DFT results

## cubic FeCo3 (111) surface [Pm-3m, #221], 6.0 Å thick layer
PBEsol results
net magnetic moment μ: 1.9 μ_B/atom

## cubic Y3HoN4 [Pm-3m, #221]
PBEsol results
net magnetic moment μ: 0.5 μ_B/atom

## iron monoboride, slab model of the (001) surface, thickness ≈ 7 Å, P substituted for the outermost B
RPBE results
net magnetic moment μ: 0.5 μ_B/atom

## orthorhombic Mn2CoO3 (001) surface [Immm, #71], 8.9 Å thick layer
PBE results
net magnetic moment μ: 2.0 μ_B/atom

## L10 MnGa (110) surface [P4/mmm, #123], 7.7 Å thick layer
PBE results
remark: doubtful
net magnetic moment μ: 1.4 μ_B/atom

## B2 HfCo (110) surface, 13.2 Å thick layer
PBEsol results
remark: not the ground state; doubtful
net magnetic moment μ: 0.2 μ_B/atom

## orthorhombic MnFeB2 [Pmn2_1, #31]
PBEsol results
net magnetic moment μ: 0.8 μ_B/atom
expt.: MnFeB2 (alloy, Pnma): saturation moment per atom = 0.6816 μB (magnetometry)

## bcc iron (110) surface, 3.9 Å thick layer
PBEsol results
net magnetic moment μ: 2.6 μ_B/atom

## trigonal CoNi2 (0001) surface [P-3m1, #164], 12.0 Å thick layer
r2SCAN results
net magnetic moment μ: 1.1 μ_B/atom

## cubic potassium hexaiodorhenate(IV) [Fm-3m, #225]
HSE06 results
net magnetic moment μ: 0.3 μ_B/atom

## VNbO4 [I41md], (110) surface, 9.4 Å film
r2SCAN results
net magnetic moment μ: 0.3 μ_B/atom

## B2 BeCo
LDA results
net magnetic moment μ: 0.1 μ_B/atom